First-principles data

Task: estimate the r2SCAN meta-GGA result for BiNbO4 in C2/c (-1% biaxial strain in the (001) plane).
Answer: theoretical smallest direct gap 3.000 eV
In experiments on BiNbO4 (P-1), the optical gap is 3.36 eV (at an unstated temperature, by diffuse reflectance, on a polycrystal).